Calculated properties

compound & space group & case & experiment & method & remark & result \\
\hline
C7H10O5 & No. 4 & - & volume 8.64 Å³/atom (293 K, diffraction) & r2SCAN+D3(BJ) & - & V/N 8.7 Å3/atom \\
SrRuTeO6 & P312 & - & - & MACE-MPA-0+D3(BJ) (machine-learned potential) & - & C44 36.77 GPa; Poisson's ratio (Voigt–Reuss–Hill average) 0.307; polycrystalline longitudinal elastic wave velocity vl 5.125 km s⁻¹; speed of sound (shear waves, polycrystal) 2.706 km s⁻¹; θD from elastic constants 369.9 K \\
Mo4Cr2Ta3 & No. 164 & - & - & MACE-MPA-0 (machine-learned potential) & - & formation enthalpy 0.00 eV/atom \\
antimony selenide bromide (SbSeBr) & No. 156 & P3m1 order with 25% unlike pairs & - & HSE06+D3(BJ) & doubtful: it includes the strain energy of another functional's geometry & formation enthalpy -0.33 eV/atom \\
SnMo2S2Se4 & No. 156 & - & - & rVV10 & - & formation enthalpy -0.42 eV/atom \\
AgSbS16F6 & C2/c & at 0.5 GPa & - & r2SCAN+D3(BJ) & doubtful: two programs disagree under rVV10 & conduction-band effective mass 1.94 m_e \\
In4BNP4 & R3m & - & - & DFT (PBEsol) & - & V/N 20.4 Å3/atom \\
RbFeZn3F9 & P-6c2 & - & - & r2SCAN meta-GGA & - & maximum spin magnetic moment on a single atom 3.710 Bohr magnetons \\